trigonal ordered Hf<sub>0.6</sub>Zr<sub>0.4</sub>Se<sub>2</sub> [P-3m1] / HSE06@PBE / calculated VBM–CBM gap: 1.0 eV
orthorhombic HfO<sub>6</sub>Si<sub>2</sub> [C222], +1.8% shear strain between [100] and [010] / LDA / calculated VBM–CBM gap: 4.8 eV
anatase-type O<sub>2</sub>Zr, +1% uniaxial strain along [001], other dimensions held / TASK / calculated VBM–CBM gap: 5.2 eV; vs experiment: O2Zr (phase not stated): band gap = 5.8 eV (gate oxide)
monoclinic H<sub>2</sub>Na<sub>2</sub>OS [Pm] / r2SCAN / calculated VBM–CBM gap: 3.8 eV
orthorhombic InS [Pnnm], -2.25% biaxial strain in the (001) plane, other dimensions held / r2SCAN / calculated VBM–CBM gap: 1.2 eV; vs experiment: unstrained InS (orthorhombic, Pnnm): band gap = 2.11 eV (single crystal, 10 K, optical absorption)
SnWO5 [Pmn21] / r2SCAN / calculated VBM–CBM gap: 1.1 eV
YHfRu2 [P4/mmm] / revTPSS / calculated VBM–CBM gap: 0.0 eV
hcp Os / TPSS / calculated VBM–CBM gap: 0.0 eV; vs experiment: band gap = 0 eV (a metal, no gap)
monoclinic ordered WS<sub>1.25</sub>Se<sub>0.75</sub> [Pm], Pm order with 25% unlike pairs / GW (G0W0@PBE) / calculated VBM–CBM gap: 1.1 eV
rhombohedral Cd<sub>3</sub>SSe<sub>2</sub> [R3], +2% biaxial strain in the (0001) plane / HSE06@PBE / calculated VBM–CBM gap: 1.5 eV
MgCdZn2O4 [Pm] / PBE / calculated VBM–CBM gap: 0.7 eV
tetragonal CrO<sub>6</sub>W [P4cc], on the lattice of WMoO6 / PBEsol (remark: doubtful) / calculated VBM–CBM gap: 0.0 eV
hexagonal MgS [P6<sub>3</sub>mc], at 12 GPa / HSEsol / calculated VBM–CBM gap: 4.9 eV
trigonal Ag<sub>2</sub>BaSe<sub>2</sub> [P-3m1], on the lattice of BaAg2S2 / HSEsol / calculated VBM–CBM gap: 1.7 eV
triclinic Ge<sub>2</sub>O<sub>8</sub>SiSn [P-1], +1% biaxial strain in the (001) plane, other dimensions held / GW (G0W0@PBE) / calculated VBM–CBM gap: 3.6 eV
trigonal ordered MoS<sub>0.25</sub>Se<sub>1.75</sub> [P3m1], -1.5% biaxial strain in the (0001) plane / HSE06@PBE / calculated VBM–CBM gap: 1.1 eV
InF3 [P321] / LAK / calculated VBM–CBM gap: 5.0 eV; vs experiment: InF3 (R-3c): band gap = 8.2 eV
hexagonal AuLuSn [P6<sub>3</sub>mc], at 4.5 GPa / TPSS / calculated VBM–CBM gap: 0.0 eV
hexagonal Ga<sub>2</sub>La [P6/mmm], +1.5% biaxial strain in the (0001) plane / AM05 / calculated VBM–CBM gap: 0.0 eV; vs experiment: unstrained Ga2La (P6/mmm): band gap = 0 eV (a metal, no gap)
zinc-blende AsIn, -4.5% biaxial strain in the (001) plane, other dimensions held / HSE06 / calculated VBM–CBM gap: 0.9 eV; vs experiment: unstrained AsIn (zinc blende, F-43m): band gap = 0.36 eV
rock-salt ClNa, at 4 GPa / PBE / calculated VBM–CBM gap: 5.5 eV; vs experiment: ClNa (Fm-3m) at ambient pressure: band gap = 8.5 eV
rutile SnO2 [P42/mnm], -2% biaxial strain in the (001) plane / HSE06@PBE / calculated VBM–CBM gap: 2.5 eV; vs experiment: unstrained SnO2 (rutile, P42/mnm): band gap = 3.5 eV
S<sub>5</sub>SeW<sub>3</sub>, 2D sheet, +1.5% uniaxial strain along a shortest lattice vector / HSE06@PBE / calculated VBM–CBM gap: 2.2 eV
rhombohedral BiLi<sub>2</sub>NbO<sub>6</sub> [R-3], -3% biaxial strain in the (11-20) plane, other dimensions held / PBE / calculated VBM–CBM gap: 1.8 eV
pyrochlore Lu2Zr2O7 [Fd-3m] / LDA / calculated VBM–CBM gap: 2.2 eV
monoclinic Bi<sub>2</sub>FeO<sub>6</sub>Ru [Cm] / PBE / calculated VBM–CBM gap: 0.0 eV
monoclinic Al<sub>3</sub>AsPSb [Cm], +4.5% biaxial strain in the (001) plane / PBEsol / calculated VBM–CBM gap: 0.8 eV
monoclinic GeMg<sub>2</sub>N<sub>4</sub>Si [P2<sub>1</sub>], +0.5% biaxial strain in the (010) plane / PBE0@PBE / calculated VBM–CBM gap: 5.5 eV
hcp Ir [P63/mmc], at 20 GPa / r2SCAN / calculated VBM–CBM gap: 0.0 eV; vs experiment: Ir (fcc, Fm-3m) at ambient pressure: band gap = 0 eV (a metal, no gap)
In2Ge2O7 [Fd-3m], -1% biaxial strain in the (001) plane / LDA / calculated VBM–CBM gap: 1.7 eV; vs experiment: unstrained In2Ge2O7 (C2/m): band gap = 4.43 eV
WMoN2 [Pmc21] / PBEsol / calculated VBM–CBM gap: 0.0 eV
trigonal Na<sub>3</sub>NbO<sub>9</sub>Ta<sub>2</sub> [P-3m1] / HSE06@PBE / calculated VBM–CBM gap: 3.8 eV